Simulation summary

At the r2SCAN level, V2O5 [P4/n, no. 85] (remark: without LO-TO splitting) shows a maximum zone-center phonon frequency (no LO-TO splitting) of 1032 cm⁻¹. In experiments on V2O5 (Pmmn), the highest zone-centre phonon is 992 cm⁻¹ (Raman spectroscopy).
According to r2SCAN, tetragonal CsN3 (remark: without LO-TO splitting) has a maximum zone-center phonon frequency (no LO-TO splitting) of 2090 cm⁻¹. Measurements on it find a highest zone-centre phonon of 2022 cm⁻¹ (azide antisymmetric stretch (nu3), infrared active).
According to r2SCAN, CsNaPb2Te3 [R3m, no. 160] (remark: without LO-TO splitting) has a maximum zone-center phonon frequency (no LO-TO splitting) of 234 cm⁻¹.
At the r2SCAN+rVV10 level, NaMgPO4 [P21] (remark: without LO-TO splitting) shows a maximum zone-center phonon frequency (no LO-TO splitting) of 1147 cm⁻¹.